## PbGe2SiO8 (No. 156)
PBEsol results
electron effective mass: 0.41 electron masses

## AgSbF4 (Cmmm)
PBE results
electron effective mass: 0.95 electron masses

## Hf3Si3N8 (No. 146)
PBEsol results
remark: doubtful
electron effective mass: 1.00 electron masses

## Pb2SnTiO6 (No. 99), +1.2% uniaxial strain along [110]
PBE results
electron effective mass: 0.54 electron masses

## LaAgTi2O6 (No. 123)
PBE results
remark: doubtful
electron effective mass: 0.66 electron masses

## Zn2STe (P3m1), +3.38% shear strain between [1-100] and [11-20]
PBE results
remark: doubtful: the gap is so narrow that the bands may be inverted
electron effective mass: 0.10 electron masses

## antifluorite rubidium monoxide
PBEsol results
electron effective mass: 0.34 electron masses

## MgZn2Te3 (Imm2), +1% biaxial strain in the (001) plane
PBE results
electron effective mass: 0.11 electron masses

## ZrHfO4 (P21/m)
PBE results
electron effective mass: 1.90 electron masses

## BaSrZnO3 (No. 44)
PBEsol results
remark: doubtful
electron effective mass: 0.59 electron masses

## alpha-cesium tin tribromide, +0.5% biaxial strain in the (110) plane
LDA results
remark: doubtful: the gap is so narrow that the bands may be inverted
electron effective mass: 0.07 electron masses

## B4N3As (No. 187)
r2SCAN+D3(BJ) results
remark: doubtful: the gap is so narrow that the bands may be inverted
electron effective mass: 0.04 electron masses

## MoS2, sheet, +2.4% biaxial strain in its plane
LDA results
electron effective mass: 0.39 electron masses

## scheelite-type sodium lanthanum tungstate (No. 82), +2% uniaxial strain along [001]
PBE results
electron effective mass: 1.78 electron masses

## ordered Hf0.75Zr0.25O2 (No. 65), at 10 GPa
PBEsol results
remark: doubtful
electron effective mass: 0.83 electron masses

## SnGe2O6 (No. 5), -2% biaxial strain in the (010) plane
PBEsol results
electron effective mass: 0.37 electron masses

## BeMg3Hg3S7 (R3m)
LDA results
electron effective mass: 0.13 electron masses

## ordered AlP0.75As0.25 (No. 38)
PBEsol results
electron effective mass: 0.30 electron masses

## Mg2CdHgTe4 (No. 8), +1.5% biaxial strain in the (001) plane, other dimensions held
mBJ results
electron effective mass: 0.19 electron masses

## CsKMgSe2 (P-4m2), at 3 GPa
r2SCAN results
electron effective mass: 0.43 electron masses

## Cd2WMoO8 (P2), +2.4% uniaxial strain along [001], other dimensions held
PBEsol results
remark: doubtful: the k-points may have missed a band edge, or a crossing of bands
electron effective mass: 1.56 electron masses

## KHF2 (potassium hydrogen difluoride) (No. 140), +1.5% uniaxial strain along [100]
LDA results
electron effective mass: 0.56 electron masses

## Sn2S3Se (Ima2)
PBEsol results
electron effective mass: 0.36 electron masses

## MgSn2ZnO4 (No. 44), at 3 GPa
rev-vdW-DF2 results
electron effective mass: 0.26 electron masses

## SrHfS3 (strontium hafnium sulfide) (No. 156)
r2SCAN results
electron effective mass: 0.86 electron masses

## ordered In0.5Ga0.5S (No. 156)
LDA results
electron effective mass: 0.16 electron masses

## TiSi2O6 (No. 5), -3.6% uniaxial strain along [010]
PBE results
remark: doubtful
electron effective mass: 7.18 electron masses

## trigonal potassium fluorogermanate, -0.75% uniaxial strain along [0001]
r2SCAN results
electron effective mass: 0.69 electron masses

## CuAlTe2 (copper aluminum telluride), 2D form
PBEsol results
electron effective mass: 0.20 electron masses

## AgScPt3O8 (No. 160)
PW91 results
electron effective mass: 1.42 electron masses

## alpha-sodium metaaluminate
LDA results
electron effective mass: 0.41 electron masses

## zinc-blende cuprous chloride
GFN1-xTB (tight binding) results
electron effective mass: 0.41 electron masses
experiment: electron mass 0.5 m_e (quoted handbook value)